r2SCAN+D3(BJ)-ATM predicts that C18H12N4 (P-1) (pressurized to 2 GPa) has a hole effective mass m_h* harmonically averaged over directions of 0.554 m₀.

r²SCAN predicts that Zn3CdGe4As6Sb2 (P1) has a volume of 24.7 Å3/atom.

DFT-LDA predicts that VMo2S4 (C2/m) (remark: doubtful: it includes the strain energy of another functional's geometry) has a heat of formation of -0.95 eV atom⁻¹.

SevenNet-0 (machine-learned potential) gives α-tellurium dioxide (P41212) (uniaxially strained by -1% along [001]) a volume of 15.7 Å3/atom. When unstrained TeO2 (P41212) is measured, the volume is 14.70 Å³/atom (diffraction).

HSE predicts that CdZn4S2Se3 (Imm2) has a computed minimum direct band gap of 2.234 eV and a hole effective mass m_h* harmonically averaged over directions of 0.378 m₀.

rVV10 gives CO2 (Pnma) (at 4 GPa) (remark: without LO-TO splitting) a highest-frequency Γ mode without LO–TO splitting of 2339 1/cm. Experiment gives CO2 (alpha-CO2 (cubic), Pa-3) a highest zone-centre phonon of 2344 cm⁻¹ (film, 65 K, infrared transmission spectroscopy).

PET-OMat-S (machine-learned potential) predicts that GeSiC3 (Imm2) (at 5 GPa) has a volume of 9.9 Å3/atom.

GGA-PBEsol predicts that TiV2AlC2 (P63/mmc) has a volume of 11.1 Å3/atom.

MS1 gives TiZr2C2 (Immm) ((001) biaxial strain, ε = +2%) a computed electronic band gap of 0.00 eV.

MS0 gives Rh3AgCu2Al2 (Pmmm) a mean density of states in a window of roughly ±0.2 eV centred on E_F of 0.369 states/eV per atom.

MACE-MPA-0 (machine-learned potential) predicts that mazorite (Ba3P2O8) has a volume of 15.2 Å3/atom. Measurements on Ba3P2O8 (R-3m) find a volume of 14.64 Å³/atom (diffraction).

SevenNet-0 (machine-learned potential) gives W2B3 (Imm2) (remark: without LO-TO splitting) a highest-frequency Γ mode without LO–TO splitting of 827 1/cm.

TASK gives Li2Ta2SeTe3 (P3m1) (pressurized to 2 GPa) (remark: doubtful) a hole effective mass m_h* harmonically averaged over directions of 0.685 m₀.

r2SCAN+rVV10 gives YAuZn4 (F-43m) a computed electronic band gap of 0.00 eV.

MN12-SX predicts that Cs2HgTe2 (C2/m) has a computed electronic band gap of 1.68 eV.

CHGNet 0.3.0 (machine-learned potential) gives ZnN6 (C2) (+0.8% biaxial strain in the (010) plane) a total energy per atom referenced to zero strain of 0.125 meV atom⁻¹ and a mean in-plane stress σ_∥ (positive = tensile) of 0.150 GPa.

GGA-PBEsol gives AuTl (Pnma) a mean density of states in a window of roughly ±0.2 eV centred on E_F of 0.325 states/eV per atom.

WC predicts that TiCrIrZn (F-43m) (uniaxially strained by -1% along [001]) has a mean density of states in a window of roughly ±0.2 eV centred on E_F of 0.265 states/eV per atom, an average v_F of 2.217 10⁵ m/s, a spin polarization near the Fermi level of -69.00 %, a highest spin magnetic moment among all atomic sites of 2.622 μB, a magnetocrystalline anisotropy energy (positive for an easy axis) of -0.036 meV atom⁻¹ and a uniaxial magnetocrystalline anisotropy constant K_u (positive for easy axis) of -0.420 MJ/m³.

BEEF-vdW gives RbCoC4O4 (I-4) (remark: doubtful: it includes the strain energy of another functional's geometry) a heat of formation of -0.94 eV atom⁻¹.

r²SCAN gives Sc2C2N4O (C2/c) a heat of formation of -1.33 eV atom⁻¹.

AM05 gives NiPdCu4Zn6 (I4/mmm) (remark: doubtful: it includes the strain energy of another functional's geometry) a heat of formation of -0.19 eV atom⁻¹.

GGA-PBEsol gives tetragonal scheelite bismuth vanadate (I41/a) ((001) in-plane biaxial strain of +1.6%, no out-of-plane cell relaxation) a computed electronic band gap of 2.16 eV.

GFN1-xTB (tight binding) gives In2PAs (Pm) a volume of 27.3 Å3/atom.

GGA-PBEsol gives Ag2Cu2O3 (I41/amd) (at 3 GPa) (remark: doubtful) a volume of 12.7 Å3/atom. Experiment gives Ag2Cu2O3 (I41/amd) at ambient pressure a volume of 13.22 Å³/atom (diffraction).